Simulation summary

LaMo2Sn2C (space group P4/mmm)
functional: HSE12s
volume: 19 Å³/atom

orthorhombic SrAuSi₃ (space group #42)
functional: HSE12+SOC
volume: 19 Å³/atom

tetragonal barium selenate (space group #141)
functional: PBEsol
volume: 17 Å³/atom
observed: BaSeO4 (Pnma): volume = 15.65 Å³/atom (diffraction)

BiTe2 (space group P-1)
functional: PBEsol
volume: 34 Å³/atom

hexagonal titanium disulfide (space group #186)
functional: r2SCAN+D3(BJ)
volume: 19 Å³/atom
observed: TiS2 (C2/m): volume = 39.12 Å³/atom (diffraction)

Si5C (space group I-4m2)
functional: optB88-vdW
volume: 17 Å³/atom

NiPtCu8 (space group P4/m)
functional: r2SCAN+rVV10+SOC
volume: 12 Å³/atom

rhombohedral CsLuSSe (space group #160)
functional: BLYP
volume: 32 Å³/atom

tetragonal Ti₃Pd (space group #139)
functional: PBEsol
volume: 16 Å³/atom

orthorhombic MgCd₂Sc₆Zn₃ (space group #65)
functional: PBEsol
volume: 20 Å³/atom

orthorhombic Cu₂PbTe₃ (space group #44)
functional: r2SCAN+SOC
volume: 30 Å³/atom

AlCu (space group P6/mmm), -2.4% uniaxial strain along [1-100]
functional: PBEsol
volume: 15 Å³/atom
observed: unstrained AlCu (C2/m): volume = 14.03 Å³/atom (diffraction)

L12 MnPt₃ (space group #221), (111) in-plane biaxial strain of -1%
functional: PBEsol
volume: 14 Å³/atom
observed: unstrained MnPt3 (Pm-3m): volume = 14.80 Å³/atom (diffraction)

trigonal MnHgS₂ (space group #156)
functional: LDA
volume: 22 Å³/atom

tetragonal LaCu₂Zn₂B (space group #123)
functional: PBEsol
volume: 15 Å³/atom

HfPdPb (space group F-43m)
functional: rSCAN
volume: 22 Å³/atom

rhombohedral InCu₃O₂ (space group #166)
functional: r²SCAN
volume: 16 Å³/atom

trigonal Be₃Hg₂ZnSe₆ (space group #156)
functional: HSE06
volume: 22 Å³/atom

VPd3 (space group Pm-3m), +1.6% biaxial strain in the (111) plane
functional: HSE06
remark: not the ground state
volume: 15 Å³/atom
observed: unstrained VPd3 (I4/mmm): volume = 14.34 Å³/atom (diffraction)

rhombohedral PtN₂O₂ (space group #166), (0001) in-plane biaxial strain of +1.5%
functional: MACE-MPA-0+D3(BJ) (machine-learned potential)
volume: 15 Å³/atom

chalcopyrite Ga₀.₅Al₀.₅P, (001) in-plane biaxial strain of +3%
functional: GFN1-xTB (tight binding)
volume: 23 Å³/atom

In4P3As (space group P3m1)
functional: PBEsol
volume: 26 Å³/atom

rhombohedral CsRbSn₂O₃ (space group #166)
functional: r²SCAN
volume: 25 Å³/atom

Zr₂BS MAX phase
functional: PBEsol
volume: 16 Å³/atom